Simulation summary

Calculations on a Pb substitutional on Sn in orthorhombic CBTSe (BaCu₂SnSe₄) (Ama2) (sublattice concentration 1/4) with AM05 yield a theoretical width of the largest electronic gap close to EF of 0.599 eV and a theoretical highest occupied to lowest unoccupied eigenvalue gap of 0.252 eV. Measurements on undoped BaCu2SnSe4 (orthorhombic, Ama2) find a band gap of 1.72 eV.
With r2SCAN, we obtain for a Cd substitutional on In (site 3 of 3) in triclinic In₆AlSb₇ (P1) (sublattice concentration 1/12) a theoretical width of the largest electronic gap close to EF of 0.331 eV and a theoretical highest occupied to lowest unoccupied eigenvalue gap of 0.000 eV.
With revPBE0, we obtain for a Ga substitutional on Ge in wurtz-stannite Li₂CdGeO₄ (sublattice concentration 1/4) a theoretical width of the largest electronic gap close to EF of 2.546 eV, a theoretical highest occupied to lowest unoccupied eigenvalue gap of 2.078 eV, a net spin magnetic moment per cell of 1 μ_B and a largest atomic spin magnetic moment of 0.537 μ_B.
With TASK, we obtain for a Ni substitutional on W in monoclinic strontium tungstate (SrWO₄) (C2/c) (sublattice concentration 1/4) a theoretical width of the largest electronic gap close to EF of 2.685 eV and a theoretical highest occupied to lowest unoccupied eigenvalue gap of 0.216 eV.
Calculations on an Al substitutional on Nb in B-niobium pentoxide (sublattice concentration 1/8) with HSE06 yield a theoretical width of the largest electronic gap close to EF of 2.445 eV, a theoretical highest occupied to lowest unoccupied eigenvalue gap of 2.445 eV, a net spin magnetic moment per cell of 2 μ_B and a largest atomic spin magnetic moment of 0.829 μ_B. As measured, undoped Nb2O5 (phase not stated) has a band gap of 3.4 eV (approximate).
With r2SCAN, we obtain for a neutral Pb vacancy (site 3 of 3) in Pb3Sn2Se4Te (Cm) (30-atom cell) a theoretical width of the largest electronic gap close to EF of 0.613 eV and a theoretical highest occupied to lowest unoccupied eigenvalue gap of 0.000 eV.
With HSE06, we obtain for orthorhombic SrY₂Te₄ (Cmcm) a theoretical width of the largest electronic gap close to EF of 1.173 eV and a theoretical highest occupied to lowest unoccupied eigenvalue gap of 1.173 eV.
With HSE06, we obtain for Cl substituting for F in HfVF6 (Fm-3m) (16.7% Cl) a theoretical width of the largest electronic gap close to EF of 4.007 eV, a theoretical highest occupied to lowest unoccupied eigenvalue gap of 4.007 eV, a net spin magnetic moment per cell of 3 μ_B and a largest atomic spin magnetic moment of 2.449 μ_B.
Calculations on a Ga substitutional on Zn in a sheet of zinc indium selenide (ZnIn₂Se₄) (sublattice concentration 1/4) with r2SCAN (remark: doubtful) yield a theoretical width of the largest electronic gap close to EF of 0.689 eV.
Calculations on tetragonal BeAg₂GeSe₄ (I4̄) with HSE06 yield a theoretical width of the largest electronic gap close to EF of 1.730 eV and a theoretical highest occupied to lowest unoccupied eigenvalue gap of 1.730 eV.
Calculations on orthorhombic K₂Ag₂GeSe₄ (Fddd) with DD-r2SCANH yield a theoretical width of the largest electronic gap close to EF of 2.379 eV and a theoretical highest occupied to lowest unoccupied eigenvalue gap of 2.379 eV. As measured, K2Ag2GeSe4 (orthorhombic) has a band gap of 2.0 eV.
Calculations on a neutral Na vacancy defect in tetragonal Rb₅NaO₂Te (P4/mmm) (36-atom simulation cell) with r2SCAN+D3(BJ)-ATM yield a theoretical width of the largest electronic gap close to EF of 0.717 eV and a theoretical highest occupied to lowest unoccupied eigenvalue gap of 0.000 eV.
Calculations on Te substituting for As (site 1 of 2) in Mg2Ge2PAs3 (C2) (1 in 12) with HSE06 yield a theoretical width of the largest electronic gap close to EF of 1.280 eV and a theoretical highest occupied to lowest unoccupied eigenvalue gap of 0.000 eV.
With PBEsol, we obtain for a Ga substitutional on Sn in rhombohedral SnGe₃Se₃Te (R3m) (sublattice concentration 1/4) a theoretical width of the largest electronic gap close to EF of 0.224 eV and a theoretical highest occupied to lowest unoccupied eigenvalue gap of 0.000 eV.
Calculations on a Mn substitutional on Ag (2-fold site) in triclinic silver antimony sulfide (AgSbS₂) (P1̄) (sublattice concentration 1/8) with PBEsol (remark: doubtful: the moment doesn't fit the electron count, so bands are partly filled on this k-mesh) yield a theoretical width of the largest electronic gap close to EF of 0.575 eV and a theoretical highest occupied to lowest unoccupied eigenvalue gap of 0.000 eV. Experiment gives undoped AgSbS2 (miargyrite, monoclinic, Cc) a band gap of 1.72 eV (powder, diffuse reflectance spectroscopy).
Calculations on monoclinic Rb₃KAg₂P₂ (Pm) with LDA yield a theoretical width of the largest electronic gap close to EF of 1.067 eV and a theoretical highest occupied to lowest unoccupied eigenvalue gap of 1.067 eV.
With HISS, we obtain for a neutral O vacancy defect (site 1 of 4) in monoclinic ordered Mg₀.₁₂₅Zn₀.₈₇₅O (C2/m) (48-atom simulation cell) a theoretical width of the largest electronic gap close to EF of 2.482 eV and a theoretical highest occupied to lowest unoccupied eigenvalue gap of 2.482 eV.
With HSE06, we obtain for an Al substitutional on Sn (site 3 of 3) in monoclinic BaSn₃S₄ (Pm) (sublattice concentration 1/12) a theoretical width of the largest electronic gap close to EF of 0.458 eV and a theoretical highest occupied to lowest unoccupied eigenvalue gap of 0.000 eV.
With DD-r2SCANH, we obtain for Zr substituting for Bi in Bi4Si3O12 (I-43d) (1 in 8) a theoretical width of the largest electronic gap close to EF of 3.736 eV, a theoretical highest occupied to lowest unoccupied eigenvalue gap of 2.455 eV, a net spin magnetic moment per cell of 1 μ_B and a largest atomic spin magnetic moment of 0.407 μ_B. Measurements on undoped Bi4Si3O12 (I-43d) find an optical gap of 4.35 eV (single crystal, transmission cut-off wavelength).
With r2SCAN, we obtain for a Sn substitutional on Ge in orthorhombic GeSi₁₁ (C222) (sublattice concentration 1/4) a theoretical width of the largest electronic gap close to EF of 0.731 eV and a theoretical highest occupied to lowest unoccupied eigenvalue gap of 0.731 eV.
With vdW-DF2, we obtain for a Ga substitutional on Zn (site 3 of 4) in rhombohedral BeZn₄Te₅ (R3m) (sublattice concentration 1/16) (remark: doubtful: the moment doesn't fit the electron count, so bands are partly filled on this k-mesh) a theoretical width of the largest electronic gap close to EF of 0.700 eV and a theoretical highest occupied to lowest unoccupied eigenvalue gap of 0.000 eV.
With r2SCAN+rVV10, we obtain for Y substituting for Zr in ZrO2 (Pca21) (1 in 8) a theoretical width of the largest electronic gap close to EF of 3.881 eV and a theoretical highest occupied to lowest unoccupied eigenvalue gap of 0.204 eV. As measured, undoped ZrO2 (phase not stated) has a band gap of 5.8 eV (indirect).
Calculations on rhombohedral Cd₃InAlO₆ (R3m) with PBE0-1/3 yield a theoretical width of the largest electronic gap close to EF of 2.921 eV and a theoretical highest occupied to lowest unoccupied eigenvalue gap of 2.921 eV.
Calculations on an Y substitutional on Sr in monoclinic Sr₂ScBiO₆ (P2₁/c) (sublattice concentration 1/8) with r2SCAN yield a theoretical width of the largest electronic gap close to EF of 1.911 eV and a theoretical highest occupied to lowest unoccupied eigenvalue gap of 0.000 eV.